Simulation summary

1. Al1 Ga1 N3 Y1 (Cm, No. 8), -1.5% uniaxial strain along [100]: DFT (PBEsol) theoretical VBM–CBM gap 2.30 eV
2. Ga1 In1 O3 (R-3, No. 148), +1% biaxial strain in the (0001) plane: HSE06@PBE theoretical VBM–CBM gap 3.14 eV; vs lab value: unstrained Ga1 In1 O3 (β-Ga2O3 type, C2/m): band gap = 3.3 eV (approximate)
3. Co2 In1 Sb1 (C2/m, No. 12), -4.5% biaxial strain in the (100) plane: vdW-DF-C09 theoretical VBM–CBM gap 0.00 eV
4. Al1 Ga2 P3 (P3m1, No. 156), +2.4% biaxial strain in the (0001) plane: WC theoretical VBM–CBM gap 1.14 eV
5. Ag1 Ba1 Cu1 O5 Y1 (P4mm, No. 99), -1% biaxial strain in the (001) plane: SCAN theoretical VBM–CBM gap 0.00 eV
6. Cd2 S1 Se1 (P-4m2, No. 115), +1.5% biaxial strain in the (001) plane, other dimensions held: DFT (PBE) theoretical VBM–CBM gap 0.66 eV
7. Li2 Nb1 O6 Ta1 (C2, No. 5): DFT (r2SCAN) theoretical VBM–CBM gap 4.20 eV
8. ottemannite Sn2S3, +3% biaxial strain in the (010) plane, other dimensions held: DFT (LDA) theoretical VBM–CBM gap 0.61 eV; vs lab value: unstrained Sn2S3 (Pnma): band gap = 1.1 eV (single crystal, XPS and inverse photoemission)